{"compound": "AgAlSi2As4", "space_group": "I-4", "system": "carriers: holes", "method": "PBEsol, with the gap widened to HSE06's", "ion-clamped dielectric constant (Eg increased to the HSE06 value)": 11.8, "static dielectric constant with the band gap corrected to the HSE06 value": 13.5}
{"compound": "Ag2PdPtS4", "space_group": "Pbam", "system": "(100) surface", "method": "DFT-r2SCAN", "surface energy γ [J/m²]": 0.6}
{"compound": "Cr3O4", "space_group": "I41/amd", "method": "r2SCAN+U", "bulk modulus [GPa]": 171}
{"compound": "gugiaite (Ca2BeSi2O7)", "method": "DFT-r2SCAN", "atomic volume [A^3/atom]": 11, "experimental value": "volume 11.50 Å³/atom (diffraction)"}
{"compound": "BaAu2O4", "space_group": "I41/a", "method": "r2SCAN, with a core hole", "mean O 1s core-level binding energy from core-hole calculations [eV]": 528.68, "ΔEB of O 1s (max − min over sites) [eV]": 0.00}
{"compound": "KNaNi2O4", "space_group": "P21/c", "method": "Boltzmann equation in r2SCAN+U", "remark": "without scattering by spins", "ratio of κph along the most conductive direction to that along the least conductive (300 K, Boltzmann equation, r²SCAN+U)": 2.39, "lowest directional κL at room temperature (r2SCAN+U, phonon BTE) [W m⁻¹ K⁻¹]": 4.77, "mean phonon thermal conductivity κph at room temperature calculated using r2SCAN with a Hubbard U correction [W m⁻¹ K⁻¹]": 8.49}
{"compound": "Be5Te4Se", "space_group": "I-4", "system": "temperature: 300", "method": "r2SCAN+rVV10", "κL along c at room temperature (r2SCAN-BTE) [W m⁻¹ K⁻¹]": 40.81}
{"compound": "HgZn2Sb3", "space_group": "P21/c", "method": "DFT-HSE06", "calculated minimum vertical gap between the valence and conduction bands [eV]": 0.78}
{"compound": "La2BiTh2SbO2NH", "space_group": "Pmm2", "method": "DFT-r2SCAN", "shear modulus of elasticity [GPa]": 41, "elastic modulus (E) [GPa]": 106}
{"compound": "K2Ba2Bi2WTeO12", "space_group": "P2/m", "method": "DFT-r2SCAN", "atomic volume [A^3/atom]": 15}
{"compound": "BiO2", "space_group": "F-43m", "method": "DFT-r2SCAN", "bulk modulus [GPa]": 104}
{"compound": "CdIn2SnAs4 (110) surface", "space_group": "I-4", "method": "r2SCAN+rVV10", "surface energy γ [J/m²]": 0.7}
{"compound": "K2BaOs4O12", "space_group": "R-3", "method": "r2SCAN+rVV10", "bulk modulus [GPa]": 96}
{"compound": "Ti8O13", "space_group": "R-3", "method": "r2SCAN+U", "remark": "without LO-TO splitting", "highest-frequency Γ mode without LO–TO splitting [1/cm]": 713}
{"compound": "W2CuAl4Si", "space_group": "P-4m2", "method": "DFT-r2SCAN", "atomic volume [A^3/atom]": 14}
{"compound": "Li2MgSc4Ge2Si6O24", "space_group": "P-1", "method": "PBE0", "atomic volume [A^3/atom]": 12}
{"compound": "LuY2Au6", "space_group": "I4/mmm", "method": "DFT-r2SCAN", "net magnetic moment μ [μB per atom]": 0.0}
{"compound": "Dy2Fe2Te", "space_group": "P63/mmc", "method": "DFT-r2SCAN", "remark": "4f moments left out", "max. atomic moment [μB]": 1.88, "magnetic polarization J [T]": 0.00, "magnitude of the spin polarization at the Fermi level [%]": 0.00, "energy advantage of parallel spin alignment over the best alternative arrangement [meV per magnetic atom]": -7}
{"compound": "Cs4MgZn5Te8", "space_group": "P-42m", "method": "DFT-r2SCAN", "atomic volume [A^3/atom]": 35}
{"compound": "Mg2Mo3O8", "space_group": "P63mc", "method": "Boltzmann equation in r2SCAN+U", "κC/(κP + κC) at room temperature (r2SCAN+U phonon BTE) [%]": 2.00, "ratio of the largest to the smallest principal lattice thermal conductivity at room temperature in r2SCAN with a Hubbard U correction": 1.9, "lattice thermal conductivity along the least conductive direction at room temperature (r2SCAN+U) [W m⁻¹ K⁻¹]": 12.07, "average frequency-normalised phonon broadening at room temperature at the r2SCAN+U level [%]": 0.8, "r2SCAN+U BTE lattice thermal conductivity κ_lat at room temperature, averaged over x, y and z [W m⁻¹ K⁻¹]": 19.11}
{"compound": "Be2SeS", "space_group": "P-42c", "method": "DFT-r2SCAN", "E_form [eV atom⁻¹]": -1.1}
{"compound": "SiP4Se2", "space_group": "P-1", "method": "r2SCAN+rVV10", "net magnetic moment μ [μB per atom]": 0.0}
{"compound": "ZrTe", "space_group": "P-6m2", "method": "r2SCAN's bands fitted to HSE06's (with spin-orbit coupling)", "signed HSE06+SOC energy gap of the underlying bands (negative = overlap) [eV]": -0.15}
{"compound": "Sc3Pd7Au2", "space_group": "Cmmm", "method": "r2SCAN+rVV10", "atomic volume [A^3/atom]": 16}